Calculated properties

Fe₄Ag₅ [No. 139] / r2SCAN+rVV10 / N(E) within ~0.2 eV of EF: 0.452 states/eV per atom / electron spin polarization in an energy window around EF: -41.21 % / maximum local spin moment: 2.941 μ_B
RbLiCl₂ [No. 129] / DFT-LDA (remark: doubtful: it includes the strain energy of another functional's geometry) / ΔEf: -2.06 eV per atom
K₂InLiTeSe [No. 24] / r2SCAN meta-GGA / mass density: 3.518 g/cm³ / average nearest-neighbor distance: 3.033 Å / unit-cell parameter a: 6.590 Å / unit-cell edge length b: 6.652 Å / c lattice constant: 17.51 Å / avg. NN distance at the In site (4 neighbors): 3.091 Å
Mg3BN3 [P4/mmm] / mBJ / me*: 0.38 mₑ
Cu₂TlInSe₄ [No. 82] / DFT-LDA / volume: 23.7 A^3/atom
diamond-cubic germanium [No. 227], 1 GPa / Tersoff (force field) / volume: 22.3 A^3/atom; vs experiment: Ge (Fd-3m) at ambient pressure: volume 22.64 Å³/atom (298 K, diffraction)
MgZr₂Cu [No. 99] / DFT (PBEsol) / calculated VBM–CBM gap: 0.00 eV
Mg₂Zn₃Se₄Te [No. 160], under uniaxial strain of -2.4% in the [11̄00] direction / r2SCAN+D3(BJ) / volume: 24.7 A^3/atom
HfSn₂GeO₈ [No. 12] / r2SCAN meta-GGA / me*: 0.30 mₑ
Ag4SnBi [P4/mmm] / r2SCAN meta-GGA / volume: 20.9 A^3/atom
B20 cobalt monosilicide, under uniaxial strain of +1.2% in the [110] direction / HSE12s / strain energy: 1.224 meV/atom / stress along the uniaxial loading direction (positive for tension): 3.697 GPa
alpha-strontium metasilicate, biaxial ε∥ = +3.6%, (001) plane / r2SCAN meta-GGA / calculated VBM–CBM gap: 5.08 eV
Ba4SbCl5 [Immm] / rMS-RPBEl / volume: 40.5 A^3/atom
HfTeF2 [R3m] / PBEsol+D3(BJ)+SOC / ΔEf: -2.40 eV per atom
Fr₂CsK₃Br₆ [No. 12] / rev-vdW-DF2 / calculated VBM–CBM gap: 3.86 eV
LuNbGe₄ [No. 38], lattice parameters set to LuHfGe₄ values / DFT (PBEsol) (remark: doubtful: it relaxed to a cell whose proportions differ from the given one's by over 8%) / N(E) within ~0.2 eV of EF: 0.295 states/eV per atom
LaSc2N [R-3m] / MACE-MPA-0 (machine-learned potential) / second-order elastic constant C44: 21.43 GPa / ν (Hill average): 0.252
RbLiBr₂ [No. 71], under uniaxial strain of +1.5% in the [100] direction / DD-r2SCANH / calculated direct gap Eg,dir: 7.277 eV
Cu₂CdSnTeS₃ [No. 8] / PET-OMat-S (machine-learned potential) / volume: 23.8 A^3/atom
Fe₂Bi₂O₇ [No. 12] / r2SCAN meta-GGA (remark: doubtful; without LO-TO splitting) / top zone-centre optical mode: 657 cm^-1
GaBP₂ [No. 115] / EV93 / mh* (harmonic average over directions): 0.258 mₑ
LiH₄WNS₄ [No. 82] / rVV10 / lowest ω_opt(Γ) (< 0 if imaginary): -177.9 cm^-1
Ta₂W₂Ti [No. 107] / EAM (force field) / bulk modulus K: 207 GPa
Hg₂MoWO₈ [No. 5] / DFT (PBEsol) / static dielectric constant κ: 13.2